First-principles data

formula & space group & case & method & remark & result & observed \\
\hline
AlIn$_7$P$_2$As$_6$ & Pm, monoclinic & external pressure of 2 GPa & LDA & - & volume 25.4 A^3/atom & - \\
CrVCdO$_4$ & Cmcm, orthorhombic & - & r²SCAN & - & magnetization M 0.71 μB per atom & - \\
Na2TiMoO6 & R3 & -1.5% biaxial strain in the (0001) plane & LDA & doubtful & harmonic mean of the directional hole effective masses 2.410 m₀ & - \\
NiPdSi$_2$ & P2$_1$, monoclinic & ε_[001] = -1.5%, uniaxial & PBEsol & - & largest Si–ligand distance in the first coordination shell 3.059 Å & - \\
V$_4$SrCs$_2$O$_{12}$ & P4/mmm, tetragonal & - & PBEsol & - & volume 18.3 A^3/atom & volume 18.41 Å³/atom (diffraction) \\
TiScLa$_2$O$_6$ & P4/mmm, tetragonal & external pressure of 3 GPa & SevenNet-0 (machine-learned potential) & - & volume 12.7 A^3/atom & - \\
AlInCdO$_4$ & Imma, orthorhombic & +2.4% (001) biaxial strain & PBE & - & calculated band-gap energy 1.24 eV & - \\
InGaN2 & R-3m & at 8 GPa & HSE06@PBE & - & calculated E$_g$^dir 1.930 eV & In0.5Ga0.5N (alloy, wurtzite, P63mc): band gap 1.75 eV (film, 295 K, optical absorption) \\
B2 MgAu & Pm-3m & - & PBEsol & - & crystallographic density D$_x$ 10.60 g/cm^3; ⟨d$_{NN}$⟩ 2.824 Å; unit-cell edge length a 3.261 Å; mean distance d$_{avg}$ of the 8 nearest atoms from the Au site 2.824 Å & a = 3.266 Å (CsCl type (B2)) \\
monoclinic indium digermanate & - & - & PBEsol & - & harmonic mean of the directional hole effective masses 1.227 m₀ & - \\
RbOH (rubidium hydroxide) & Cmcm, orthorhombic & (001)-plane biaxial strain: +2%, cell clamped out of plane & PET-OMat-S+D3(BJ) (machine-learned potential) & - & lowest optical phonon frequency at Γ (imaginary shown as negative) -187.3 cm⁻¹ & - \\
Cu2MnSn & Ama2 & - & PBEsol & not the ground state & magnetization M 0.66 μB per atom & Cu2MnSn (Fm-3m): saturation moment per atom 1.02 μB (printed as average moment per Mn atom) \\